At the r2SCAN+rVV10 level, TlBi(PO4)2 [I-4] shows a calculated band gap of 1.63 eV. At the DFT-r2SCAN level, BiPd2Te [P-6m2, hexagonal] shows a total magnetic moment per atom of 0.00 μ_B/atom. At the DFT-r2SCAN level, Gd3CNBr [P3m1] (remark: the magnetic order is undecided) shows a total magnetic moment per atom of 3.62 μ_B/atom. According to DFT-PBEsol, Ti2HfB2C2 [R3m, rhombohedral] has a formation enthalpy of -0.97 eV per atom. At the DFT-r2SCAN level, BiPbKF6 [Cmcm, orthorhombic] shows a total magnetic moment per atom of 0.00 μ_B/atom. At the DFT-r2SCAN level, ZrCu2S3 [C2/c, monoclinic] shows a calculated band gap of 0.48 eV. According to DFT-r2SCAN, SnAc2Te [R-3m, rhombohedral] has a total magnetic moment per atom of 0.00 μ_B/atom. When Pb8O13As2 (C2/m) is measured, the volume is 17.71 Å³/atom (diffraction). At the DFT-r2SCAN level, Pb8O13As2 [C2/m, monoclinic] shows a volume per atom of 18.1 Å3/atom. At the DFT code (PBEsol) level, Si: the Si(001) surface with 1 C, 1 Si, 1 Sn and 2 H added, structure 7b2b21 shows an energy relative to the starting structure of -0.48 eV. According to DFT-PBEsol, RhTcTa2As2 [P21/m, monoclinic] has a volume per atom of 15.2 Å3/atom. According to r2SCAN+rVV10, Li3OI [P63/mmc] has a mass density of 3.09 g/cc, an E_hull (compound itself excluded from the hull) of 89 meV/atom and a cohesion energy of 3.49 eV per atom. In experiments on ThOSe (P4/nmm), the band gap is 1.65 eV (single crystal, single-crystal optical absorption). At the DFT-HSE06 level, ThOSe [P4/nmm, tetragonal] shows a calculated band gap of 1.61 eV. At the optB86b-vdW level, PbAsF9 [C2/c, monoclinic] shows a formation enthalpy of -2.00 eV per atom. According to r2SCAN+rVV10, GaKF4 [P21/m, monoclinic] has a total magnetic moment per atom of 0.00 μ_B/atom. At the DFT-r2SCAN level, ZnIr2Ni [P4/mmm, tetragonal] (remark: the magnetic order is undecided) shows a maximum atomic magnetic moment μ_max of 0.79 μB, a volume magnetization μ0M of 0.33 T, an abs(P(EF)) of 5 % and a FM stabilisation energy against the most favourable competing order of 1.9 meV per magnetic atom. According to VASP (PBEsol with hybrid band edges), Ge, doped with 10^20.17 cm⁻³ Ga, grown at 700 °C (remark: in holes, at the solubility limit) has a log10 of the maximum achievable doping in cm⁻³ of 20.49. According to our DFT code (PBEsol), GaN: GaN with 2 C and 1 Si added, and 1 Ga and 1 N removed, in charge state +2, structure 1a5408 has an energy relative to the starting structure of -0.72 eV. According to DFT-r2SCAN, Ni2MgHo2 [P4/mbm, tetragonal] has a mass density of 8.00 g/cc, an E_hull (compound itself excluded from the hull) of 8 meV/atom and a Fermi-level density of states of 0.71 per eV per atom. At the DFT-r2SCAN level, LiRu2Ge2 [Amm2] shows a mass density of 7.79 g/cc, a cohesion energy of 4.53 eV per atom and a Fermi-level density of states of 0.374 per eV per atom. According to RPBE, the +0.8% strained Au3Pd/Os/Ir(111) surface at 90 °C has a center of the d band of -3.73 eV and a lowest swap energy with the first subsurface layer of 1.75 eV. According to DFT-HSE06, Na2CsPO4 [Cmcm, orthorhombic] has a calculated smallest valence-to-conduction band separation at the same k-point of 5.55 eV. According to DFT-r2SCAN, Sn3Hf5H8 [P-3m1, trigonal] has a volume per atom of 12.8 Å3/atom. At the DFT code (r2SCAN, Freysoldt) level, the complex of one Sr impurity and an adjacent vacancy (CN = 4 vacant site) in polar-phase HfO2 with Δμ(O) = −4.5 eV shows a thermal trap depth of the first electron of 1.63 eV, an optical detrapping energy of the first captured electron of 2.72 eV, an effective correlation energy U of 0.480 eV and a binding energy of 1.82 eV. Experiment gives BaBr2(H2O)2 (C2/c) a density of 3.7 g/cm³ (298 K). According to DFT-r2SCAN, BaBr2·2H2O [P4/nmm, tetragonal] has a mass density of 3.81 g/cc and a cohesion energy of 3.72 eV per atom.